DFT results

Compound; Space group; Case; Functional; Remark; Result; measured
Cd3 S2 Te1; P3m1, no. 156; -1% (0001) biaxial strain; DFT (LDA); -; cell volume per atom 26.6 Å³/atom; -
Pb1 S2 Se2 W1; P2/m, no. 10; [001] axis strained uniaxially by +1.6%; DFT (LDA); doubtful; electronic density of states near the Fermi level (within about 0.2 eV) 0.373 states/eV per atom; -
Heusler MnCo2Ga; -; -; DFT (PBEsol); -; cell volume per atom 11.2 Å³/atom; -
scheelite-type KRuO4; -; -; SevenNet-0 (machine-learned potential); -; cell volume per atom 18.1 Å³/atom; volume = 17.03 Å³/atom (diffraction)
Mg1 O4 Sn1 Zn2; C2/m, no. 12; -; SevenNet-l3i5 (machine-learned potential); -; lowest zone-center optical phonon frequency (negative if imaginary) -71.23 cm^-1; -
Ir1 Sc1 Si3; I4mm, no. 107; -; MACE-MPA-0 (machine-learned potential); -; enthalpy of formation -0.64 eV atom⁻¹; -
Al2 C1 O1 Zr4; P-3m1, no. 164; -; DFT (PBEsol); -; enthalpy of formation -1.10 eV atom⁻¹; -
Na3VO4; I-42m; +0.8% biaxial strain in the (001) plane; DFT (PBEsol); -; "E_strain 0.223 meV/atom; mean in-plane stress σ∥ (positive = tensile) 0.401 GPa"; -
O4 Si1 Ti1; C2, no. 5; -; MACE-MPA-0 (machine-learned potential); -; "VRH shear modulus G 15.97 GPa; Young's modulus E in the Hill approximation 41.34 GPa"; -
VMoN2; Pmm2; -; r2SCAN+rVV10; -; theoretical Eg 0.00 eV; -
H7 Re1 Sr3; P6_3/mmc, no. 194; -; DFT (PBEsol); -; cell volume per atom 15.0 Å³/atom; -
Cd2 Mg1 O8 Zn5; P3m1, no. 156; -; DFT (PBEsol); -; "lattice parameter a 3.301 Å; cell parameter along the c axis 21.65 Å; mass per unit volume 5.723 g/cc; average nearest-neighbor distance ⟨dNN⟩ 1.999 Å"; -
zinc-blende SiC; -; +2.4% [001] uniaxial strain, lateral dimensions fixed; MACE-MPA-0 (machine-learned potential); -; "E_strain 6.387 meV/atom; uniaxial stress (tension positive) 8.053 GPa"; -
H2HgSiO4; Pmc21; -; MACE-MPA-0 (machine-learned potential); -; enthalpy of formation -1.43 eV atom⁻¹; -
Al2 Bi1 La1 O6; I-42m, no. 121; -; SevenNet-0 (machine-learned potential); -; enthalpy of formation -2.71 eV atom⁻¹; -
Li1 Na1 O1; P6_3/mmc, no. 194; -; HSE06@PBE; -; theoretical Eg 4.47 eV; -
Ga1 In1 S2; R3m, no. 160; -; PBE+D3(BJ); -; theoretical Eg 0.96 eV; -
trigonal Se; -; -1.2% (0001) biaxial strain; PBE+D3(BJ); -; "E_strain 0.815 meV/atom; mean in-plane stress σ∥ (positive = tensile) -0.401 GPa"; -
Cu4 Ga4 Ir1 Ni1; P4mm, no. 99; -; SevenNet-l3i5 (machine-learned potential); -; cell volume per atom 13.3 Å³/atom; -
Ge5 Si1; P-3m1, no. 164; -; DFT (r2SCAN); -; Debye temperature derived from elastic moduli 405.4 K; -
Hf1 O6 Sr2 Ti1; Amm2, no. 38; -3% (001) biaxial strain; DFT (PBE); doubtful; "hole effective mass (harmonic mean over directions) 1.369 m₀; E_strain 25.10 meV/atom"; -
Hg2 Se1 Te1; R3m, no. 160; -; PET-OMat-S+D3(BJ) (machine-learned potential); -; "VRH shear modulus G 13.26 GPa; Young's modulus E in the Hill approximation 36.12 GPa; elastic stiffness constant C11 66.75 GPa; elastic stiffness constant C12 34.45 GPa; elastic stiffness constant C13 29.61 GPa; elastic stiffness constant C33 70.80 GPa"; -
Mo2 S5 Se3 W2; -; nanosheet, uniaxial strain εyy = +3.6%, y in-plane and ⊥ shortest lattice vector; DFT (PBEsol); doubtful; hole effective mass (harmonic mean over directions) 2.947 m₀; -
L11 NiCu; R-3m; -; DFT (PBEsol); doubtful; "electronic density of states near the Fermi level (within about 0.2 eV) 0.851 states/eV per atom; total energy with respect to the P-6m2 structure -26.83 meV/atom"; -
Al4 Ga1 P5; R3m, no. 160; -; PET-OMat-S (machine-learned potential); -; cell volume per atom 20.9 Å³/atom; -
Al2 Ga1 In2 N8 Y3; Cm, no. 8; +2.4% [100] uniaxial strain, lateral dimensions fixed; DFT (PBEsol); -; "hole effective mass (harmonic mean over directions) 1.225 m₀; E_strain 6.652 meV/atom; uniaxial stress (tension positive) 7.274 GPa"; -
Cd1 Mg1 S1 Se1; Pmm2, no. 25; -; DFT (PBE); -; cell volume per atom 26.4 Å³/atom; -
ScHf5; P-62m; -; DFT (PBE); -; enthalpy of formation -0.01 eV atom⁻¹; -
Ag1 Tl1; P4/mmm, no. 123; -; PET-OMat-S (machine-learned potential); "doubtful: it relaxed to a cell whose proportions differ from the given one's by over 8%; without LO-TO splitting"; top zone-centre optical mode 90 cm^-1; -
Nb1 Ti1; P3m1, no. 156; -; rev-vdW-DF2; -; electronic density of states near the Fermi level (within about 0.2 eV) 1.390 states/eV per atom; -
S5 Se3 W4; Pm, no. 6; ordered Pm structure with 55% unlike-atom pairs; DFT (LDA); doubtful: it includes the strain energy of another functional's geometry; relative energy taking the Pm atomic ordering with 35% unlike-species pairs as zero -6.998 meV/atom; -
As1 B1 Ga1 Sb1; P3m1, no. 156; -; AM05; -; cell volume per atom 19.9 Å³/atom; -